At the r²SCAN+rVV10 level, monoclinic Tl2Hg3Te4 (C2/c) shows a mean atomic volume of 32.2 Å³ per atom. Experimentally, Tl2Hg3Te4 (C2/c) has a volume of 31.42 Å³/atom (293 K, diffraction). At the r²SCAN level, tetragonal Fe11Ir5 (P4/mmm) shows a mean atomic volume of 13.0 Å³ per atom. According to r²SCAN, HgZn2S3 (Fdd2) has a mean atomic volume of 21.5 Å³ per atom. According to r²SCAN+rVV10, 2H-CuAlO2 (P63/mmc) has a mean atomic volume of 9.8 Å³ per atom. Experiment gives it a volume of 9.99 Å³/atom (diffraction). At the r²SCAN level, tetragonal Ba4As2Se (I-42d) (no spin) shows a mean atomic volume of 35.5 Å³ per atom. According to r²SCAN, monoclinic CuHg2InSe4 (Cm) has a mean atomic volume of 26.9 Å³ per atom. According to r²SCAN, KPtSn2 (Cmcm) has a mean atomic volume of 27.0 Å³ per atom. At the r²SCAN level, trigonal Hf20VAg3Sn12 (P-31m) shows a mean atomic volume of 20.8 Å³ per atom. At the r²SCAN level, monoclinic Ca4Ni2CuC5 (C2/m) shows a mean atomic volume of 15.8 Å³ per atom. According to r²SCAN+rVV10, rhombohedral MgFe(CO3)2 (R-3) has a mean atomic volume of 9.3 Å³ per atom. According to r²SCAN, orthorhombic CdIn2GeN4 (Pmn21) has a mean atomic volume of 14.3 Å³ per atom. At the r²SCAN level, rhombohedral NaZr4Te8 (R-3m) shows a mean atomic volume of 33.6 Å³ per atom. According to r²SCAN, rhombohedral Cs3Ag3Bi2 (R-3m) has a mean atomic volume of 39.1 Å³ per atom. At the r²SCAN level, monoclinic Mg2VN3 (C2/c) shows a mean atomic volume of 9.4 Å³ per atom. According to r²SCAN+rVV10, orthorhombic BaYCuTe3 (Cmcm) has a mean atomic volume of 30.9 Å³ per atom. When BaYCuTe3 (Cmcm) is measured, the volume is 30.44 Å³/atom (diffraction). At the r²SCAN level, tetragonal HfZr3O8 (I-42m) shows a mean atomic volume of 11.2 Å³ per atom.